According to PBEsol, AgCuIn₆ [C2/m, no. 12] has an atomic volume of 23.0 A^3/atom.

At the LDA level, Sb substituting for Se (site 3 of 3) in Cd2SeTe [Cm] (16.7% Sb) (remark: doubtful) shows a total spin moment per cell of 0.000 Bohr magnetons and a maximum local spin moment of 0.000 Bohr magnetons.

At the rev-vdW-DF2 level, Ge2SSe [Pmc21] shows an atomic volume of 22.2 A^3/atom.

According to PBEsol, AsTa [I4₁md, no. 109] has a unit cell dimension a of 3.432 Å, a c-axis lattice parameter of 11.61 Å, a theoretical density of 12.43 g cm⁻³, a mean nearest-neighbour distance of 2.598 Å and a mean bond length at the As site for 6-fold coordination of 2.604 Å. In experiments on it, a = 3.435, c = 11.641 Å (body-centred tetragonal NbAs type, literature crystal structure determination).

According to vdW-DF-cx, In₅P₄Sb(112̄0) [R3m, no. 160] (t_film = 8.5 Å) has an E_vac − E_CBM of 3.76 eV.

At the PET-OMAD-S (machine-learned potential) level, C₂TaV(110) [P4/mmm, no. 123] (t_film = 8.6 Å) shows an E_surf of 1.42 J/m².

According to LDA, a 2D slab of CdI2-type Se₂Sn (2-layer-thick film) has an E_vac − E_CBM of 5.51 eV. Measurements on Se2Sn (P-3m1) find an electron affinity of 5.18 eV (n-type).

At the PBE level, As₂CaCd₂(112̄0) [P3̄m1, no. 164] (t_film = 4.5 Å) shows an E_vac − E_CBM of 3.65 eV.